First-principles data

DFT-PBEsol predicts that LaBi₂O₄Cl (P4/mmm) (remark: without LO-TO splitting) has a top zone-centre optical mode of 507 1/cm. DFT-r2SCAN predicts that L11 PtCu (R-3m) (remark: without LO-TO splitting) has a top zone-centre optical mode of 238 1/cm. DFT-PBEsol gives ZB indium phosphide ([001] axis strained uniaxially by -0.75%) (remark: without LO-TO splitting) a top zone-centre optical mode of 297 1/cm. Experiment gives unstrained InP (zinc blende (B3), F-43m) a highest zone-centre phonon of 306.9 cm⁻¹ (confocal micro-Raman). DFT-PBEsol gives half-Heusler LuNiBi (remark: without LO-TO splitting) a top zone-centre optical mode of 182 1/cm. DFT-PBEsol gives W₂CSi (P6̄m2) (remark: without LO-TO splitting) a top zone-centre optical mode of 623 1/cm. MACE-MPA-0 (machine-learned potential) gives TiCuAl (I4mm) (remark: without LO-TO splitting) a top zone-centre optical mode of 280 1/cm. DFT-PBEsol gives B1 lithium fluoride ((111)-plane biaxial strain: +1%) (remark: without LO-TO splitting) a top zone-centre optical mode of 301 1/cm. Experiment gives unstrained LiF (Fm-3m) a highest zone-centre phonon of 305.2 cm⁻¹. DFT-PBEsol gives ordered Sc₀.₅Al₀.₅N (P3m1) ((0001)-plane biaxial strain: +1.6%) (remark: without LO-TO splitting) a top zone-centre optical mode of 642 1/cm. WC predicts that hexagonal diamond Si (P63/mmc) (+2.25% shear strain between [1-100] and [11-20]) (remark: without LO-TO splitting) has a top zone-centre optical mode of 512 1/cm. Measurements on unstrained Si (4-layer polytype, P63/mmc) find a highest zone-centre phonon of 516 cm⁻¹ (powder, Raman at room temperature). DFT-PBEsol gives Ti₂NbMoN₄ (Cmmm) (remark: without LO-TO splitting) a top zone-centre optical mode of 612 1/cm. DFT-PBEsol predicts that magnesium aluminate spinel (Fd3̄m) (remark: without LO-TO splitting) has a top zone-centre optical mode of 747 1/cm. Experimentally, it has a highest zone-centre phonon of 782 cm⁻¹ (cubic spinel, single crystal, Raman spectroscopy). PET-OMat-S (machine-learned potential) gives B2 MgY (Pm3̄m) (remark: without LO-TO splitting) a top zone-centre optical mode of 220 1/cm. DFT-r2SCAN gives HfTiC2 (I41/amd) (remark: without LO-TO splitting) a top zone-centre optical mode of 635 1/cm. PET-OMAD-S (machine-learned potential) predicts that CsCl-type ruthenium monosilicide ([110] axis strained uniaxially by -1.5%) (remark: without LO-TO splitting) has a top zone-centre optical mode of 271 1/cm. PET-OMAD-S (machine-learned potential) gives Ga₂PBi (I4̄2d) (remark: without LO-TO splitting) a top zone-centre optical mode of 339 1/cm. DFT-r2SCAN gives W₂RuCu (I4/mmm) (remark: without LO-TO splitting) a top zone-centre optical mode of 235 1/cm. DFT-PBEsol predicts that perovskite potassium tantalate (remark: without LO-TO splitting) has a top zone-centre optical mode of 532 1/cm. As measured, it has a highest zone-centre phonon of 838 cm⁻¹ (cubic perovskite, 295 K, infrared reflectance). DFT-r2SCAN predicts that TaRuNiAl (P4mm) (remark: without LO-TO splitting) has a top zone-centre optical mode of 343 1/cm. DFT-PBEsol gives Sc2AlN3 (I4/mmm) (remark: without LO-TO splitting) a top zone-centre optical mode of 710 1/cm. DFT-PBEsol predicts that ScAlAs₂ (P4̄m2) (remark: without LO-TO splitting) has a top zone-centre optical mode of 333 1/cm. DFT-PBEsol gives ceria (CeO₂) (Fm3̄m) (remark: without LO-TO splitting) a top zone-centre optical mode of 435 1/cm. In experiments on it, the highest zone-centre phonon is 465 cm⁻¹ (fluorite). DFT-PBEsol gives α-magnesium antimonide (under 2 GPa) (remark: without LO-TO splitting) a top zone-centre optical mode of 256 1/cm. DFT-PBE gives TaW₂Ti (Pmmm) (remark: without LO-TO splitting) a top zone-centre optical mode of 277 1/cm. DFT-PBEsol predicts that Heusler ScPd₂Al (with the lattice vectors of ScPd₂Ga) (remark: without LO-TO splitting) has a top zone-centre optical mode of 274 1/cm. PET-MAD-S 1.6 (machine-learned potential) predicts that AuCuGe2 (P-3m1) (remark: without LO-TO splitting) has a top zone-centre optical mode of 244 1/cm. DFT-PBEsol gives rock-salt rubidium bromide (Fm3̄m) (remark: without LO-TO splitting) a top zone-centre optical mode of 85 1/cm. Experimentally, RbBr (Fm-3m) has a highest zone-centre phonon of 88 cm⁻¹ (film, far-infrared transmission). PET-OMAD-S (machine-learned potential) gives Nb3Ir (Pm-3n) (remark: without LO-TO splitting) a top zone-centre optical mode of 276 1/cm. DFT-PBEsol predicts that CaGe (Cmcm) (remark: without LO-TO splitting) has a top zone-centre optical mode of 223 1/cm. DFT-r2SCAN gives RuIrCuAg (P4mm) (remark: without LO-TO splitting) a top zone-centre optical mode of 249 1/cm. GFN1-xTB (tight binding) predicts that ordered AlP₀.₇₅As₀.₂₅ (P4̄m2) (remark: without LO-TO splitting) has a top zone-centre optical mode of 421 1/cm. PET-OMAD-S (machine-learned potential) gives TiAgIr2 (P4/mmm) (on the lattice of TiAgAl2) (remark: without LO-TO splitting) a top zone-centre optical mode of 187 1/cm. SevenNet-l3i5 (machine-learned potential) gives MoWAl6 (P4/mmm) (remark: without LO-TO splitting) a top zone-centre optical mode of 337 1/cm.